Q: What does BLYP give for Co1 In5 Y1 [P4/mmm] (+2.4% uniaxial strain along [001])?
A: The cell volume per atom is 24.6 Å^3/atom.

Q: What does r²SCAN give for Y5Mo2O12 [C2/m] (+1.5% uniaxial strain along [100])?
A: The cell volume per atom is 13.3 Å^3/atom.
As measured, unstrained Y5Mo2O12 (C2/m) has a volume of 13.10 Å³/atom (diffraction).

Task: estimate the GGA-PBEsol result for Pu [I4/mmm] (remark: doubtful).
Answer: cell volume per atom 19.2 Å^3/atom
In experiments on Pu (P21/m), the volume is 20.04 Å³/atom (diffraction).

Task: estimate the r²SCAN result for As1 Ga1 O3 [R3m].
Answer: cell volume per atom 12.5 Å^3/atom

Task: estimate the rev-vdW-DF2 result for Al1 Pb1 Rh4 Sc2 [P4/mmm].
Answer: cell volume per atom 16.2 Å^3/atom

Q: What does N12 give for Ca1 Ge1 La2 O6 [R3̄]?
A: The cell volume per atom is 12.9 Å^3/atom.

Task: estimate the PET-OMat-S (machine-learned potential) result for ilmenite-type ZnTiO₃ [R3̄] (+0.5% uniaxial strain along [0001]).
Answer: cell volume per atom 10.7 Å^3/atom

Q: What does optB88-vdW give for BaTiTe3 [P3m1]?
A: The cell volume per atom is 34.5 Å^3/atom.

Q: What does PET-MAD-S 1.6 (machine-learned potential) give for Cs2 Hg1 Na2 Sb2 [R3̄m]?
A: The cell volume per atom is 45.3 Å^3/atom.

Q: What does MACE-MPA-0+D3(BJ) (machine-learned potential) give for YCl3 [Pmmn]?
A: The cell volume per atom is 27.1 Å^3/atom.
Experiment gives YCl3 (C2/m) a volume of 31.05 Å³/atom (diffraction).

Task: estimate the GGA-PBEsol result for C1 K1 N5 O2 [Cc].
Answer: cell volume per atom 14.0 Å^3/atom

Q: What does GGA-PBEsol give for Cl7 Sr1 Ta1 [P2₁/m]?
A: The cell volume per atom is 24.6 Å^3/atom.

Task: estimate the GGA-PBEsol result for C4 Nb1 Ru5 [P4/mmm].
Answer: cell volume per atom 10.6 Å^3/atom

Q: What does r²SCAN give for GaBi3Se2Te4 [Imm2]?
A: The cell volume per atom is 31.0 Å^3/atom.

Q: What does GGA-PBEsol give for Fe5 Ge1 Ni6 [Immm]?
A: The cell volume per atom is 10.9 Å^3/atom.

Task: estimate the GGA-PBEsol result for Ga5AlN3As3 [P3m1].
Answer: cell volume per atom 16.4 Å^3/atom